crystal  symmetry  functional  result  experiment
rock-salt LiBr  Fm-3m  hybrid DFT (HSE06)  calculated least direct gap 6.31 eV; calculated band gap with spin-orbit coupling 6.13 eV  band gap 7.95 eV (NaCl structure), band gap 7.6 eV
trigonal Ba₅Bi₂Te₂S₆  P3̄m1  r2SCAN+rVV10  density 5.31 g/cm³; energy above competing phases 23 meV/atom; cohesive energy 4.37 eV/atom  -